## NbNi [R3̄m]
r²SCAN results
remark: the magnetic order is undecided
maximum magnetic moment on an individual atom: 0.56 μB
saturation magnetization: 0.11 T
magnitude of the spin polarization at the Fermi level: 5 %
energy of the lowest non-ferromagnetic order relative to the ferromagnetic state: 0.0 meV per magnetic atom

## CsV2Sb2 [C2/m]
r²SCAN results
maximum magnetic moment on an individual atom: 1.47 μB
saturation magnetization: 0.00 T
magnitude of the spin polarization at the Fermi level: 0.00 %
energy of the lowest non-ferromagnetic order relative to the ferromagnetic state: -29 meV per magnetic atom

## Ag16Cd7Mn2Sn7Te24S6I2 [Cm]
r²SCAN+rVV10 results
remark: the magnetic order is undecided
maximum magnetic moment on an individual atom: 4.35 μB
saturation magnetization: 0.00 T
energy of the lowest non-ferromagnetic order relative to the ferromagnetic state: -1 meV per magnetic atom

## Y₈PdIn₇O₂₄ [P1̄]
r²SCANh results
maximum magnetic moment on an individual atom: 0.57 μB
saturation magnetization: 0.00 T
energy of the lowest non-ferromagnetic order relative to the ferromagnetic state: -1 meV per magnetic atom

## M'-gadolinium tantalate
r²SCAN results
maximum magnetic moment on an individual atom: 6.87 μB
saturation magnetization: 0.00 T
energy of the lowest non-ferromagnetic order relative to the ferromagnetic state: -1 meV per magnetic atom
experimental value: GdTaO4 (C2/c): saturation moment per atom = 1.147 μB (powder, saturating magnetisation at 2 K and 9 T)

## IrTa₃Sb₁₂O₃₂ [P1]
r²SCAN results
remark: the magnetic order is undecided
maximum magnetic moment on an individual atom: 0.77 μB
saturation magnetization: 0.04 T

## CuAl₂Cr₃S₈ [R3m]
r²SCAN results
maximum magnetic moment on an individual atom: 2.73 μB
saturation magnetization: 0.00 T
energy of the lowest non-ferromagnetic order relative to the ferromagnetic state: -6 meV per magnetic atom

## KBa₁₅Fe₈S₃₂ [Cm]
r²SCAN+rVV10 results
maximum magnetic moment on an individual atom: 3.17 μB
saturation magnetization: 0.00 T
magnitude of the spin polarization at the Fermi level: 4 %
energy of the lowest non-ferromagnetic order relative to the ferromagnetic state: -28 meV per magnetic atom

## Sr₈Ca₇AgO₁₆ [C2/m]
r²SCAN0 results
maximum magnetic moment on an individual atom: 0.39 μB
saturation magnetization: 0.02 T
energy of the lowest non-ferromagnetic order relative to the ferromagnetic state: -1 meV per magnetic atom

## AlB2-type gadolinium diboride
r²SCAN results
maximum magnetic moment on an individual atom: 7.09 μB
saturation magnetization: 2.31 T
magnitude of the spin polarization at the Fermi level: 37 %
energy of the lowest non-ferromagnetic order relative to the ferromagnetic state: 17 meV per magnetic atom

## TaMoO₅ [C2/c]
r²SCAN+U results
remark: the magnetic order is undecided
maximum magnetic moment on an individual atom: 0.54 μB
saturation magnetization: 0.14 T
energy of the lowest non-ferromagnetic order relative to the ferromagnetic state: 0.0 meV per magnetic atom

## Cr₅S₉ [R3̄m]
r²SCAN results
remark: the magnetic order is undecided
maximum magnetic moment on an individual atom: 2.60 μB
saturation magnetization: 0.43 T
magnitude of the spin polarization at the Fermi level: 80 %
energy of the lowest non-ferromagnetic order relative to the ferromagnetic state: -1 meV per magnetic atom